First-principles data

Formula	Symmetry	Case	expt.	Functional	Remark	Result
MoSSe	-	freestanding sheet, biaxial strain ε∥ = +1%	-	DFT-PBEsol	-	lowest q = 0 optical phonon frequency ν_opt (minus sign if imaginary) 205.3 cm^-1
CuBa₂O₂Te	P4/mmm, tetragonal	-0.5% [001] uniaxial strain	-	PET-OMat-S (machine-learned potential)	-	cell volume per atom 22.8 Å3/atom
Al₄SeS₃	P3m1, trigonal	-	-	revPBE+D3(BJ)	-	formation enthalpy -0.84 eV per atom
WSSe	-	freestanding sheet, εxx = +1.5%, other strain components zero, x ∥ shortest lattice vector	-	PET-OMat-S (machine-learned potential)	-	elastic strain energy 2.584 meV/atom; uniaxial stress (tension positive) 1.768 N/m
NbV₂TiO₈	Pmmm, orthorhombic	-	-	PET-OMat-S (machine-learned potential)	-	cell volume per atom 11.1 Å3/atom
Zn₃Hg₃S₅Se	P3m1, trigonal	-	-	WC	-	calculated Eg 0.00 eV
Co₆MoNb	P4/mmm, tetragonal	-	-	RPBE	-	calculated Eg 0.00 eV
Sn₂VTaS₆TeSe	P3m1, trigonal	-	-	DFT (LDA)	-	calculated Eg 0.00 eV
Al₂PAs	R3m, rhombohedral	under biaxial strain of -3% in the (0001) plane	-	PET-OMat-S (machine-learned potential)	-	cell volume per atom 21.2 Å3/atom
wurtzite BeO	P63mc	+1.6% uniaxial strain along [0001]	-	DFT-PBEsol	-	elastic strain energy 2.284 meV/atom; uniaxial stress (tension positive) 7.016 GPa
monoclinic NiNaO₂	-	-	ordered moment = 1 μB (monoclinic Jahn-Teller distorted layered structure, powder, for Ni, neutron diffraction)	PBE+U	-	largest on-site spin moment 1.247 μB
PbTi2NbO6	P4/mmm	-	-	DFT-PBEsol	-	calculated density 7.165 g/cm³; mean distance to the closest neighbouring atom 2.069 Å; lattice constant a 5.501 Å; cell length c 3.766 Å; ⟨d⟩ from the Nb site to its 12 NNs 2.657 Å
Co₃Fe	Pm3̄m, cubic	-	-	DFT-PBE	-	cell volume per atom 11.1 Å3/atom
SrK₂H₂Br₂	P4/mmm, tetragonal	in the K₂CaH₂Br₂ lattice	-	PBE+D3(BJ)	-	hole effective mass (harmonic mean over directions) 1.059 m_e
Sn₅Si₉	R3m, rhombohedral	ε = +2.4% along [112̄0], all other strain components zero	-	DFT-PBE	-	average DOS within approximately ±0.4 eV of the Fermi level 0.069 states/eV per atom; elastic strain energy 5.188 meV/atom; uniaxial stress (tension positive) 2.663 GPa
WTe₂	-	freestanding sheet, biaxial strain ε∥ = -1.5%	-	DFT-PBE	-	electron affinity (EA) 3.41 eV
BiAlSr₂O₆	P4/mmm, tetragonal	-	-	MACE-MPA-0 (machine-learned potential)	-	elastic tensor component C44 78.15 GPa; Poisson's ratio (Voigt–Reuss–Hill average) 0.229; longitudinal sound velocity vl (polycrystalline) 6.182 km/s; transverse elastic wave velocity in the polycrystal 3.665 km/s; θD from the mean sound velocity 507.8 K
PdAg3	I4/mmm	+3% uniaxial strain along [001], other dimensions held	-	PET-OMat-S (machine-learned potential)	-	elastic strain energy 5.427 meV/atom; uniaxial stress (tension positive) 3.311 GPa
ZnNiC2O6	R-3	-	-	DFT-PBEsol	doubtful: it includes the strain energy of another functional's geometry	formation enthalpy -1.31 eV per atom
SnSi₄C₅	P3m1, trigonal	under biaxial strain of +1.5% in the (0001) plane	-	DFT-PBEsol	-	hole effective mass (harmonic mean over directions) 0.605 m_e; elastic strain energy 7.597 meV/atom; avg. in-plane stress (+ = tension) 7.112 GPa
α-PbO2-type GeO2	Pbcn	-	GeO2 (P42/mnm): volume = 9.26 Å³/atom (diffraction)	rigid-ion Morse (force field)	-	cell volume per atom 9.3 Å3/atom
CuSe	P6₃/mmc, hexagonal	optimized from the NiAs prototype	CuSe (α, P63/mmc): formation enthalpy = -39.5 kJ/mol (298.15 K, direct synthesis calorimetry)	PBE+D3(BJ)	-	formation enthalpy -0.06 eV per atom
PbZnLa₂Si₂	Imm2, orthorhombic	-	-	DFT-PBEsol	-	average DOS within approximately ±0.2 eV of the Fermi level 0.381 states/eV per atom
Pb₂SSe	R3̄m, rhombohedral	-	-	DFT-PBE	-	cell volume per atom 28.5 Å3/atom
LiNaO₂	P6₃/mmc, hexagonal	-	-	rSCAN	doubtful	hole effective mass (harmonic mean over directions) 2.309 m_e
V₃WO₈	Cmmm, orthorhombic	-	-	SevenNet-l3i5 (machine-learned potential)	without LO-TO splitting	highest phonon wavenumber at q = 0 (without LO–TO splitting) 820 cm^-1
CuO	-	sheet	-	DFT-PBE	without LO-TO splitting	highest phonon wavenumber at q = 0 (without LO–TO splitting) 574 cm^-1
Cd₂Zr	P6₃/mmc, hexagonal	in the TiCd₂ lattice	-	optB88-vdW	doubtful	average DOS within approximately ±0.4 eV of the Fermi level 1.067 states/eV per atom
D022 Al₃Hf	I4/mmm, tetragonal	-	a = 3.893, c = 8.925 Å (D022)	DFT-PBE	-	calculated density 6.189 g/cm³; mean distance to the closest neighbouring atom 2.794 Å; lattice constant a 3.952 Å; cell length c 8.914 Å; ⟨d⟩ from the Hf site to its 12 NNs 2.917 Å
HfGeO₄	Cmmm, orthorhombic	in the TiGeO₄ lattice	-	DFT-PBEsol	-	lowest q = 0 optical phonon frequency ν_opt (minus sign if imaginary) -77.62 cm^-1; ε∞ (isotropic average) 4.484; mean long-wavelength refractive index 2.118
In4GaPSb4	Cm	+2% biaxial strain in the (010) plane, other dimensions held	-	PET-MAD-S 1.6+D3(BJ) (machine-learned potential)	-	elastic strain energy 8.584 meV/atom; avg. in-plane stress (+ = tension) 2.128 GPa
BiLaBaCl₈	C2, monoclinic	-	-	DFT-PBEsol	-	formation enthalpy -1.98 eV per atom